Calculated properties

crystal  symmetry  theory  volume [Å³/atom]  lab value
InAlSe₃  R3c  PBE  23.6  -
Ti₂N₂S  Cmc2₁  SevenNet-0 (machine-learned potential)  18.6  -
elemental phosphorus (P)  Cmce  PBE+D3(BJ)  17.6  volume = 19.03 Å³/atom (293 K, diffraction)
inverse perovskite barium lithium hydride  -  PBEsol  12.3  -